According to GW (G0W0 from r2SCAN), α-LiSiON has a calculated Eg of 8.33 eV.

According to DFT (r2SCAN), Sr4HgSi (space group #11) has a calculated Eg of 0.00 eV.

At the r2SCAN+U level, Fe2Cr3O12 (space group #60) shows a calculated Eg of 2.22 eV.

At the hybrid DFT (HSE06) level, In2MoO6 (space group #60) shows a calculated Eg of 3.25 eV.

According to hybrid DFT (HSE06), YAcO3 (space group Pnma) has a calculated Eg of 5.83 eV.

At the G0W0 with spin-orbit coupling level, Cs3Bi2NbV2O12 (space group #9) shows a calculated Eg of 4.99 eV.

At the r2SCAN+rVV10 level, sphalerite (ZnS) shows a calculated Eg of 2.70 eV. In the lab, ZnS (F-43m) shows a band gap of 3.66 eV (zincblende, 300 K).

According to hybrid DFT (HSE06), NaCu2SiS2F3 (space group #81) has a calculated Eg of 2.14 eV.

According to hybrid DFT (HSE06), BiAsSe2S (space group #160) has a calculated Eg of 0.57 eV.

At the DFT (r2SCAN) level, AcAlO3 (space group Pm-3m) shows a calculated Eg of 4.73 eV.

According to DFT (r2SCAN), MoRe (space group #221) has a calculated Eg of 0.00 eV. In the lab, MoRe (phase not stated) shows a band gap of 0 eV (a metal, no gap).

According to DFT (r2SCAN), WMoO6 (space group #14) (treated as non-magnetic) has a calculated Eg of 1.99 eV.

At the hybrid DFT (HSE06) level, TlBaGaTe5 (space group #140) shows a calculated Eg of 0.24 eV.

According to hybrid DFT (HSE06), ZnBeO2 (space group #122) has a calculated Eg of 4.60 eV.

At the hybrid DFT (HSE06) level, Bi12SnO20 (space group #197) shows a calculated Eg of 3.64 eV. Experimentally, it has a band gap of 2.86 eV (powder, 295 K, diffuse reflectance).

At the hybrid DFT (HSE06) level, Tl3In3Se2S4 (space group #12) shows a calculated Eg of 1.06 eV.

According to hybrid DFT (HSE06), NdCrBeB3 (space group #65) (remark: 4f levels left out) has a calculated Eg of 0.00 eV.

According to DD-r2SCANH with spin-orbit coupling, CaTi2SnO6 (space group #146) has a calculated Eg of 2.71 eV.

According to DFT (r2SCAN), marcasite-type RuAs2 (space group Pnnm) has a calculated Eg of 0.57 eV. Experimentally, RuAs2 (Pnnm) has a band gap of 0.8 eV (powder, 300 K, optical reflectance).

At the r2SCAN+U level, HgCo2O4 (space group Fd-3m) shows a calculated Eg of 2.13 eV.

According to DFT (r2SCAN), NaErO2 (space group #15) (remark: 4f levels left out) has a calculated Eg of 4.98 eV.

At the hybrid DFT (HSE06) level, LiHfPtGa (space group F-43m) shows a calculated Eg of 1.78 eV.

At the hybrid DFT (HSE06) level, Ge7As7P24 (space group P-1) shows a calculated Eg of 0.66 eV.

According to hybrid DFT (HSE06), NaAg3Ti2Se6 (space group #157) has a calculated Eg of 1.09 eV.

According to r2SCANh, chalcopyrite ZnSiSb2 has a calculated Eg of 1.25 eV.

According to DFT (r2SCAN), NiO2 (space group #10) has a calculated Eg of 0.19 eV.

At the DD-RSH-CAM with spin-orbit coupling level, ZrSn2O6 (space group #29) shows a calculated Eg of 4.85 eV.

At the DD-r2SCANH with spin-orbit coupling level, Ag3Ir5S9 (space group #148) shows a calculated Eg of 1.53 eV.

At the DD-r2SCANH with spin-orbit coupling level, Mg2AlNbO6 (space group R3) shows a calculated Eg of 6.40 eV.

According to r2SCAN+U, MnNb2O6 (space group Pbcn) has a calculated Eg of 2.74 eV.

At the DFT (r2SCAN) level, Na5B6C6 (space group #162) shows a calculated Eg of 0.00 eV.

According to DD-RSH-CAM with spin-orbit coupling, orthorhombic ZnGeN2 (space group Pna21) has a calculated Eg of 3.75 eV. When ZnGeN2 (Pna21) is measured, the band gap is 3.2 eV (powder, diffuse reflectance at room temperature).